PBE predicts that a sheet of HfO2 has an E_vac − E_CBM of 2.98 eV. PBEsol gives MnCoAl2 (space group P4/mmm) (-1.2% equibiaxial strain in (110)) an electronic density of states near the Fermi level (within about 0.2 eV) of 0.628 states/eV per atom, a Fermi-surface average of vF of 3.202 10⁵ m/s, a spin polarization near EF of -62.14 %, a largest single-site spin moment (m_max) of 1.513 Bohr magnetons, a total energy per atom referenced to zero strain of 2.985 meV/atom and an average in-plane stress (tensile positive) of -3.559 GPa. LDA predicts that Ti2AgIn (space group P4mm) has a lowest ω_opt(Γ) (< 0 if imaginary) of 122.3 1/cm. LDA+SOC gives Li2ZrTeO6 (space group R3) (-1.6% equibiaxial strain in (0001)) (remark: doubtful) a hole eff. mass (directional harmonic avg.) of 2.696 m_0. LDA predicts that LaBiFe2O6 (space group R32) has a theoretical band gap Eg of 0.00 eV. Experimentally, LaBiFe2O6 (orthorhombic perovskite, Pnma) has a band gap of 2.17 eV (ceramic, UV-Vis-NIR diffuse reflectance). PET-OMAD-S (machine-learned potential) gives In2GaAlS6 (space group P-6m2) (at 2 GPa) a volume per atom of 20.2 Å^3/atom. PBEsol+U gives YTiO3 (space group R-3c) a net magnetic moment μ of 0.20 Bohr magnetons per atom. Experimentally, YTiO3 (Pnma) has a saturation moment per atom of 0.166 μB (single crystal). PBE predicts that TiMo7 (space group P2/m) (+1.8% [100]/[010] shear strain) has an electronic density of states near the Fermi level (within about 0.2 eV) of 0.555 states/eV per atom, a total energy per atom referenced to zero strain of 1.966 meV/atom and a stress in shear of 2.226 GPa. CHGNet 0.3.0 (machine-learned potential) gives B1 NdS (+1.2% strain applied along the [001] axis) a volume per atom of 23.9 Å^3/atom. Experimentally, unstrained NdS (Fm-3m) has a volume of 23.03 Å³/atom (diffraction). PBEsol gives ordered Sn0.25Si0.75O2 (space group P2/m) (remark: without LO-TO splitting) a maximum zone-center phonon frequency (no LO-TO splitting) of 917 1/cm. PET-MAD-S 1.6 (machine-learned potential) predicts that WC-type MoP (+2.4% equibiaxial strain in (0001)) has a volume per atom of 14.9 Å^3/atom. In the lab, unstrained MoP (P-6m2) shows a volume of 14.35 Å³/atom (diffraction). PBEsol gives Rb4GeS4 (space group P-43m) (biaxially strained by -4.5% in the (001) plane, cell otherwise fixed) a mean nearest-neighbour (NN) spacing of 2.664 Å, a d_min(Ge–first shell) of 2.229 Å and a largest Ge–ligand distance in the first coordination shell of 2.229 Å. LAK predicts that MoO2 (space group Fm-3m) (remark: doubtful: it includes the strain energy of another functional's geometry) has a formation energy from the elements of -2.13 eV/atom. As measured, MoO2 (P21/c) has a formation enthalpy of -140 kcal/mol. PBE gives Ag3CuIn2Sn2 (space group Pm) an electronic density of states near the Fermi level (within about 0.2 eV) of 0.390 states/eV per atom. HSE06 predicts that 2H-CuGaO2 has a theoretical band gap Eg of 2.46 eV. In the lab, CuGaO2 (delafossite) shows an optical gap of 3.6 eV (direct absorption edge). MACE-MPA-0 (machine-learned potential) predicts that Fe7Pt8Ni (space group Cmmm) (biaxially strained by -3% in the (001) plane, cell otherwise fixed) has a total energy per atom referenced to zero strain of 39.54 meV/atom and an average in-plane stress (tensile positive) of -16.65 GPa. HSE06@PBE gives ordered NaBr0.25Cl0.75 (space group Pm-3m) (+3% equibiaxial strain in (001)) a theoretical band gap Eg of 5.94 eV. PBEsol gives AuCu3Sn4 (space group P2/m) (+0.5% equibiaxial strain in (001)) a volume per atom of 19.4 Å^3/atom. vdW-DF predicts that beta-Si3N4 (space group P63/m) (started as P63/m) has a compression modulus of 221 GPa. In the lab, it shows a bulk modulus of 270 GPa (equation of state). LDA predicts that WMoTe4 (space group Cm) has a hole eff. mass (directional harmonic avg.) of 1.489 m_0. PBE+D3(BJ) predicts that PbBi6Se10 (space group R-3m) has a volume per atom of 28.2 Å^3/atom. PBEsol predicts that CdZnO2 (space group P1) has a volume per atom of 13.9 Å^3/atom. PBE+U predicts that Ag3V2CrO6 (space group C2/m) has a formation energy from the elements of -1.74 eV/atom. LDA predicts that CsBrF (space group I4/mmm) (remark: without LO-TO splitting) has a maximum zone-center phonon frequency (no LO-TO splitting) of 298 1/cm. LDA gives GeBi2S2Te2 (space group R3m) (under an applied pressure of 1.5 GPa) a volume per atom of 25.2 Å^3/atom. r2SCAN predicts that lisitsynite (KBSi2O6) (under an applied pressure of 4.5 GPa) has a volume per atom of 11.5 Å^3/atom. In experiments on KBSi2O6 (P212121) at ambient pressure, the volume is 12.23 Å³/atom (diffraction). revPBE+D3(BJ) gives Bi2Se3 (space group Immm) (remark: doubtful: it includes the strain energy of another functional's geometry) a total energy with respect to the R-3m structure of 233.7 meV/atom. PBE gives BiCuSeO (space group P4/nmm) (under an applied pressure of 4 GPa) an a of 3.913 Å, a lattice constant c of 8.863 Å, a density of 8.992 g cm⁻³, a mean nearest-neighbour (NN) spacing of 2.416 Å, a d_min(Cu–first shell) of 2.499 Å and a largest Cu–ligand distance in the first coordination shell of 2.767 Å. When BiCuSeO (P4/nmm) at ambient pressure is measured, the density is 8.9 g/cm³ (298 K, theoretical density from unit cell). When BiCuSeO (ZrCuSiAs-type tetragonal, P4/nmm) at ambient pressure is measured, a = 3.921, c = 8.913 Å (powder, XRD refinement). PBEsol gives Mg2TiSiO6 (space group R3) (-3.6% uniaxial strain along [0001]) an a of 4.955 Å, a lattice constant c of 13.07 Å, a density of 3.953 g cm⁻³, a mean nearest-neighbour (NN) spacing of 1.849 Å, a d_min(Ti–first shell) of 1.884 Å and a largest Ti–ligand distance in the first coordination shell of 2.054 Å. PBEsol gives ReMoO6 (space group P4mm) a density of 5.814 g cm⁻³, a mean nearest-neighbour (NN) spacing of 1.841 Å, an a of 5.330 Å, a lattice constant c of 3.802 Å and an average nearest-neighbor distance at the 5-coordinate Re site of 1.863 Å. PBEsol predicts that ordered Hg0.25Zn0.75Se0.5Te0.5 (space group Pmm2) (remark: without LO-TO splitting) has a maximum zone-center phonon frequency (no LO-TO splitting) of 210 1/cm. PBEsol predicts that WMo2N3 (space group C2/m) (+2.4% strain applied along the [001] axis) has a largest W–ligand distance in the first coordination shell of 2.174 Å and an average strain perpendicular to the loading direction of -0.631 %.